Calculated properties

- Sc5S4 (P-3m1, no. 164): anisotropic Eliashberg theory in PBEsol Tc obtained by solving the anisotropic Eliashberg equations 3.1 K
- defect chalcopyrite CdGa2Se4: r²SCAN average volume per atom 26.1 Å³/atom; vs experimental value: volume 25.28 Å³/atom (diffraction)
- TbScNb2O8 (C2, no. 5): GGA-PBEsol maximum longitudinal piezoelectric constant e33 0.59 C m⁻², highest longitudinal piezoelectric charge constant 5.5 pC/N, highest longitudinal piezoelectric g constant 24.5 mV m/N, max. piezoelectric shear coefficient d_shear 16.0 pC/N, hydrostatic piezoelectric coefficient dh 0.2 pC/N, highest piezoelectric coupling k² for thickness-longitudinal vibration 0.6 %
- Bi2MgI2 (R-3m, no. 166): r²SCAN average volume per atom 39.3 Å³/atom
- Ba3Bi4I2 (I4/mmm, no. 139): r2SCAN+rVV10 net spin moment 0.00 μB/atom
- SrPbI4 (Pmc21, no. 26): r2SCAN+rVV10 (remark: without LO-TO splitting) highest Γ-point phonon frequency 123 cm^-1
- NiCr2Se2S2 (C2/m, no. 12): r2SCAN+rVV10 net spin moment 0.00 μB/atom
- YbCd2Sn (P4/mmm): r²SCAN ρph(300 K) along the best-conducting direction (r2SCAN) 14.43 micro-ohm cm, resistivity ratio of the least conductive to the most conductive direction at the r2SCAN level 1.05, phonon-limited resistivity at 77 K from the Ziman formula (r2SCAN) 3.20 micro-ohm cm, temperature coefficient of resistivity (TCR) due to electron-phonon scattering at 300 K, calculated with r2SCAN 0.342 % per K, Drude relaxation time at 300 K (r2SCAN) 12.9 fs, r2SCAN plasma frequency 5.09 eV
- RaPb2F6 (Immm): HSE optical dielectric constant 2.72, minimum optical vibrational frequency 8 cm^-1, highest vibrational frequency 325 cm^-1
- PbY2O2 (I4/mmm): r2SCAN, from the Fermi surface mean free-carrier plasma frequency ωpl 4.94 eV
- BaIn2Te4 (I422): r2SCAN+rVV10 density ρ 5.57 g/cm^3, E_hull (compound itself excluded from the hull) 12 meV per atom, atomisation energy per atom 3.45 eV atom⁻¹
- LiBaSb (P-6m2, no. 187): HSE calculated Eg (direct) 1.36 eV
- LiAlTe2 (I-42d): G0W0 from r2SCAN (with r2SCAN's spin-orbit coupling added) calculated spin-orbit-corrected G0W0 minimum direct gap 3.52 eV, calculated G0W0+SOC direct–fundamental gap difference 0.00 eV
- AgPbMgF5 (Pm): r²SCAN net spin moment 0.00 μB/atom
- half-Heusler MgNiSb: r²SCAN ρ(300 K) 8.6 micro-ohm cm
- half-Heusler LiMgP (F-43m): r2SCAN+rVV10 E_form -0.90 eV atom⁻¹